Formula  Symmetry  Case  Theory  Remark  Result  lab value
MoTiSSe3  P3m1, No. 156  -  SCAN  -  DOS near E_F (about ±0.2 eV) 0.269 states/eV per atom  -
TlMgAlCl6  P312  -  DFT (r2SCAN)  -  lowest optical phonon frequency at Γ (imaginary shown as negative) 43.90 cm⁻¹; orientationally averaged electronic relative permittivity ε_r,∞ 2.896; isotropically averaged refractive index n(λ → ∞) 1.702; birefringence Δn (n_e − n_o) 0.020  -
WTiGeSi3  C2, No. 5  -  PET-OMat-S (machine-learned potential)  -  Voigt–Reuss–Hill shear modulus 117.7 GPa; Young's modulus (Voigt–Reuss–Hill average) 287.1 GPa; ν (Hill average) 0.220; speed of sound (longitudinal, polycrystalline) 6.607 km/s; shear sound speed (polycrystalline) 3.961 km/s; Debye temperature Θ_D from the average sound velocity 537.1 K  -
MgZnSSe  P-4m2  +2% biaxial strain in the (001) plane  PET-OMAD-S (machine-learned potential)  -  V/N 23 Å^3/atom  -
GaAl3N4  P-4m2  +2% biaxial strain in the (100) plane  DFT (r2SCAN)  doubtful: the pseudopotential, basis or grid may have caused an error  lowest optical phonon frequency at Γ (imaginary shown as negative) 182.7 cm⁻¹  -
Zn3Rh3Ir3VTa2  Imm2, No. 44  -  DFT (r2SCAN)  -  DOS near E_F (about ±0.4 eV) 0.360 states/eV per atom; ω_max(Γ) of the simulation cell 232.0 cm⁻¹; ΔH_mix relative to TaIrRhZn (I-4m2) and VIrRhZn (I-4m2) 0.772 meV per atom  -
lead tetroxide (Pb3O4)  Pbam, No. 55  biaxially strained by +1.5% in the (100) plane, cell otherwise fixed  DFT (r2SCAN)  without LO-TO splitting  top zone-centre optical mode 506 cm⁻¹  unstrained Pb3O4 (minium, P42/mbc): highest zone-centre phonon 548 cm⁻¹ (powder, 295 K, micro-Raman)
BN  Fmm2  +2.25% shear strain between [001] and [100]  rVV10  -  strain energy E_s 4.870 meV per atom; shear component of the stress tensor 7.579 GPa  -